compound  space group  system  method  remark  result  measured
2H-CuGaO2  P63/mmc  -  r2SCAN meta-GGA  -  volume 10.9 Å³/atom  CuGaO2 (R-3m): volume 11.32 Å³/atom (diffraction)
Mg2SeTe  R3m  -  LAK  doubtful  hole mass (harmonic mean over directions) 0.511 m_e  -
K3LaI6  Fm-3m  lattice fixed to that of K3LaBr6  HSE06@PBE  -  calculated band gap 4.08 eV  -
Fe6GeAs  R-3m  -  PET-OMat-S (machine-learned potential)  -  volume 11.6 Å³/atom  -
Al6P2As3Sb  Cm  -  GGA-PBE  -  shortest distance from P to its first shell of neighbours 2.401 Å; longest distance from P to its first shell of neighbours 2.428 Å  -
MnAg2Sn  Fm-3m  -  GGA-PBEsol  -  lowest optical phonon at the zone centre (negative if imaginary) 103.1 cm⁻¹  -
MgCu2SiO4  P-3m1  4 GPa  GGA-PBE  doubtful  density of states within about 0.2 eV of the Fermi level 0.315 states/eV per atom  -
tausonite (SrTiO3)  -  uniaxial [110] strain of +2.4%  GGA-PBEsol  -  density 5.087 g/cm³; mean distance to the nearest neighbour 2.109 Å; shortest distance from Sr to its first shell of neighbours 2.739 Å; longest distance from Sr to its first shell of neighbours 2.821 Å; mean transverse strain -0.546 %  unstrained SrTiO3 (cubic, Pm-3m): density 5.116 g/cm³ (single crystal, 293 K)